Calculated properties

At the DFT (r2SCAN) level, tetragonal Au1 In1 Sb1 [I4mm, No. 107] shows a crystallographic density D$_{x}$ of 10.28 g/cc, a mean NN distance of 2.999 angstrom, a length of lattice vector a of 3.287 angstrom, a unit cell dimension c of 12.97 angstrom and a mean distance between the gold site and the 12 closest atoms of 3.106 angstrom.

At the DFT (PBEsol) level, Na3CrH6 [C2/m] shows a crystallographic density D$_{x}$ of 1.904 g/cc, a mean NN distance of 1.875 angstrom, a length of lattice vector a of 9.281 angstrom, a unit cell dimension b of 5.369 angstrom, a unit cell dimension c of 5.410 angstrom and a β angle of the conventional unit cell of 124.7 degrees.

According to DFT (r2SCAN), VGaS2 [R-3m] has a crystallographic density D$_{x}$ of 4.283 g/cc, a mean NN distance of 2.420 angstrom, a length of lattice vector a of 3.163 angstrom, a unit cell dimension c of 24.80 angstrom and a mean distance between the sulfur site and the 4 closest atoms of 2.420 angstrom.

At the DFT (r2SCAN) level, monoclinic Al1 Ba2 Ge1 P1 [P2$_{1}$/m, No. 11] shows a crystallographic density D$_{x}$ of 4.089 g/cc, a mean NN distance of 2.677 angstrom, a length of lattice vector a of 7.926 angstrom, a unit cell dimension b of 4.383 angstrom, a unit cell dimension c of 9.925 angstrom and a β angle of the conventional unit cell of 107.3 degrees.

According to DFT (r2SCAN), orthorhombic P1 Rh3 Sr4 [Pmm2, No. 25] has a crystallographic density D$_{x}$ of 5.312 g/cc, a mean NN distance of 2.693 angstrom, a length of lattice vector a of 4.489 angstrom, a unit cell dimension b of 4.694 angstrom, a unit cell dimension c of 10.24 angstrom and an average Rh-site bond length (first coordination sphere) of 2.868 angstrom.

According to hybrid DFT (HSE06), rhombohedral Hg2 Se1 Te4 Zn3 [R3m, No. 160] has a crystallographic density D$_{x}$ of 6.505 g/cc, a mean NN distance of 2.665 angstrom, a length of lattice vector a of 4.402 angstrom, a unit cell dimension c of 54.14 angstrom and a mean distance between the zinc site and the 4 closest atoms of 2.660 angstrom.

At the hybrid DFT (HSE06) level, orthorhombic Ga1 Pd2 Sb1 Ti2 [Ama2, No. 40] shows a crystallographic density D$_{x}$ of 7.541 g/cc, a mean NN distance of 2.564 angstrom, a length of lattice vector a of 8.532 angstrom, a unit cell dimension b of 8.555 angstrom and a unit cell dimension c of 12.07 angstrom.

At the DFT (r2SCAN) level, Hg6S3Se2Te [R3m] shows a crystallographic density D$_{x}$ of 7.611 g/cc, a mean NN distance of 2.617 angstrom, a length of lattice vector a of 4.330 angstrom, a unit cell dimension c of 63.90 angstrom and a mean distance between the mercury site and the 4 closest atoms of 2.659 angstrom.

At the r2SCAN+D3(BJ) level, beta-HgS [F-43m] shows a crystallographic density D$_{x}$ of 7.495 g/cc, a mean NN distance of 2.558 angstrom, a length of lattice vector a of 5.908 angstrom and a shortest distance between mercury and a neighbouring atom of 2.558 angstrom. In the lab, it shows a density of 7.73 g/cm³ (β (black), powder) and a = 5.841 Å (295 K).

At the DFT (r2SCAN) level, orthorhombic Ca8 Cd1 In1 Zn6 [Cmmm, No. 65] shows a crystallographic density D$_{x}$ of 3.841 g/cc and a mean NN distance of 3.192 angstrom.

At the DFT (r2SCAN) level, monoclinic C4 V1 W2 Zr1 [C2/m, No. 12] shows a crystallographic density D$_{x}$ of 10.81 g/cc.

At the hybrid DFT (HSE06) level, orthorhombic C4 Hf1 Si3 [Amm2, No. 38] (ordered Imm2 structure with 42% unlike-atom pairs) shows a crystallographic density D$_{x}$ of 5.538 g/cc, a mean NN distance of 1.916 angstrom, a length of lattice vector a of 3.183 angstrom, a unit cell dimension b of 6.454 angstrom and a unit cell dimension c of 9.072 angstrom.

At the hybrid DFT (HSE06) level, tetragonal Cu2 O2 Pb2 S2 Zn1 [I4/mmm, No. 139] shows a crystallographic density D$_{x}$ of 8.164 g/cc, a mean NN distance of 2.332 angstrom, a length of lattice vector a of 4.034 angstrom, a unit cell dimension c of 17.58 angstrom and a mean distance between the lead site and the 4 closest atoms of 2.610 angstrom.

At the hybrid DFT (HSE06) level, triclinic Al1 K1 S1 Se1 [P$\bar{1}$, No. 2] (ordered P$\bar{1}$ structure with 71% unlike-atom pairs) shows a crystallographic density D$_{x}$ of 2.493 g/cc and a mean NN distance of 2.536 angstrom.

According to DFT (PBEsol), tetragonal Ni2 Pd1 Ta1 [P4/mmm, No. 123] has a crystallographic density D$_{x}$ of 12.88 g/cc, a mean NN distance of 2.599 angstrom, a length of lattice vector a of 3.888 angstrom, a unit cell dimension c of 3.451 angstrom and a mean distance between the palladium site and the 12 closest atoms of 2.649 angstrom.

At the HSE06+D3 level, rhombohedral Ba1 In2 O4 [R$\bar{3}$m, No. 166] shows a crystallographic density D$_{x}$ of 6.027 g/cc, a mean NN distance of 2.109 angstrom, a length of lattice vector a of 3.838 angstrom, a unit cell dimension c of 27.92 angstrom and an average In-site bond length (first coordination sphere) of 1.961 angstrom.